| formula | symmetry | case | functional | result | experimental value |
|---|---|---|---|---|---|
| CaIrO3 | Cmcm | at 4 GPa | optB88-vdW | volume 11.3 Å3/atom | CaIrO3 (Cmcm) at ambient pressure: volume 11.34 Å³/atom (diffraction) |
| B2 NbRu | Pm-3m | - | TPSS | electronic DOS in a window of about ±0.2 eV centered on the Fermi energy 1.509 states/eV per atom; average Fermi velocity 3.509 10⁵ m/s | - |
| ordered Mg₀.₃₇₅Zn₀.₆₂₅S | Pm | - | r²SCAN | theoretical density 3.292 g/cm3; mean nearest-neighbor separation 2.354 Å; lattice parameter a 9.246 Å; unit-cell parameter b 3.877 Å; c-axis length 9.252 Å; lattice angle β of the conventional cell 93.42 ° | - |
| zinc-blende GaAs | F-43m | - | CHGNet 0.3.0 (machine-learned potential) | volume 23.7 Å3/atom | volume 22.59 Å³/atom (diffraction) |